We ran GW (G0W0 from PBE) on Al$_2$Ga$_2$InYP$_6$ (Cm, monoclinic) and found that its theoretical smallest direct gap is 1.990 eV.
When HgCd$_2$BeTe$_4$ (Pm, monoclinic) (+1.5% biaxial strain in the (010) plane) is calculated with PBE, the theoretical smallest direct gap is 0.415 eV.
When calcium nitride chloride (P-3m1, trigonal) is calculated with PBEsol, the theoretical smallest direct gap is 2.191 eV.
We ran HSE06@PBE on B3 magnesium monoxide and found that its theoretical smallest direct gap is 5.210 eV. Experiment gives MgO (Fm-3m) a band gap of 7.8 eV.
We ran HSE06 on a two-dimensional structure of MoWS$_4$ (+3% uniaxial strain in its plane, at right angles to a shortest lattice vector, other dimensions held) and found that its theoretical smallest direct gap is 2.167 eV.
When ZnCd$_3$S$_4$ (Cm, monoclinic) (+2.4% uniaxial strain along [100]) is calculated with SCAN, the theoretical smallest direct gap is 1.556 eV.
When KLaZr2O6 (P4/mmm) (at 2.5 GPa) is calculated with PBE0@PBE, the theoretical smallest direct gap is 5.851 eV.
We ran PBEsol on SnTiPb$_2$O$_6$ (P4/mmm, tetragonal) and found that its theoretical smallest direct gap is 1.818 eV.
When C$_3$Si (P-4m2, tetragonal) (+2% biaxial strain in the (001) plane) is calculated with HSE06, the theoretical smallest direct gap is 2.714 eV.
When Zr$_3$Se$_2$S$_4$ (P-1, triclinic) (+0.5% biaxial strain in the (001) plane) is calculated with HSE06@PBE, the theoretical smallest direct gap is 2.173 eV.
We ran HSE06 on lead zirconate titanate 50/50 (I4/m, tetragonal) (+3% biaxial strain in the (001) plane) and found that its theoretical smallest direct gap is 3.517 eV.
When vacancy-ordered double perovskite potassium hexabromostannate(IV) (Fm-3m, cubic) (+1.6% biaxial strain in the (001) plane) is calculated with PBE0@PBE, the theoretical smallest direct gap is 2.987 eV.
When rock-salt ZnS (Fm-3m) is calculated with r2SCAN (remark: doubtful: the gap is so narrow that the bands may be crossed or inverted), the theoretical smallest direct gap is 2.767 eV. When ZnS (sphalerite, F-43m) is measured, the band gap is 3.6 eV.
We ran r²SCAN+D3(BJ) on TiSn$_3$S$_4$Se$_4$ (P-3m1, trigonal) and found that its theoretical smallest direct gap is 0.551 eV.
We ran B3LYP on Hf3SnO8 (P-43m) and found that its theoretical smallest direct gap is 6.062 eV.
When InPS$_2$Te$_2$ (C2, monoclinic) (-3% biaxial strain in the (001) plane) is calculated with GW (G0W0 from PBE), the theoretical smallest direct gap is 0.911 eV.